DFT results

DFT (PBE) predicts that FeCoNi (space group No. 107) (under an applied pressure of 4 GPa) has a magnetic moment of 1.62 μB/atom. In experiments on Fe0.3333Co0.3333Ni0.3333 (alloy, Fm-3m) at ambient pressure, the saturation moment per atom is 1.7 μB (5 K, SQUID magnetometry).
RPBE predicts that WVO4 (space group No. 10) has a magnetic moment of 0.00 μB/atom.
DFT-LDA predicts that MnPtNi2 (space group No. 25) has a magnetic moment of 1.21 μB/atom.
HSE06 hybrid DFT gives NiPS4 (space group C2/m) a magnetic moment of 0.17 μB/atom.
DFT-LDA predicts that 1T-manganese ditelluride has a magnetic moment of 0.73 μB/atom.
PBE+U predicts that Tl2CrV3O8 (space group No. 12) has a magnetic moment of 0.63 μB/atom.
DFT (PBE) predicts that A15 V3Ge (space group Pm-3n) (on the lattice of V3Si) has a magnetic moment of 0.00 μB/atom.
PBE+D3(BJ) predicts that Mo3ReS4Se4 (space group P3m1) (-0.75% biaxial strain in the (0001) plane) has a magnetic moment of 0.04 μB/atom.
HSEsol gives Gd2O3 (gadolinium oxide) (space group No. 115) a magnetic moment of 2.80 μB/atom.
DFT (PBE) predicts that Cr3Mn3Ni16Si7 (space group P1) has a magnetic moment of 0.02 μB/atom.
r2SCAN meta-GGA gives MnFeAs2O7 (space group No. 5) a magnetic moment of 0.00 μB/atom.
PBE+U gives CsRb2Ni2F7 (space group No. 139) a magnetic moment of 0.00 μB/atom.
PBE+U gives spinel manganese ferrite (space group No. 227) a magnetic moment of 0.71 μB/atom. Experiment gives MnFe2O4 (Fd-3m) a saturation moment per atom of 0.654 μB (spinel, ceramic, extrapolated to 0 K, fired at 1400 C, same for oxygen pressures 2e-4 to 2e-1 atm).
r2SCAN meta-GGA gives V3FeO4F4 (space group No. 40) a magnetic moment of 0.25 μB/atom.
PBE+U gives In3MnNi2O9 (space group No. 63) a magnetic moment of 0.40 μB/atom.
DFT (PBE) gives VW2MoS8 (space group No. 156) a magnetic moment of 0.06 μB/atom.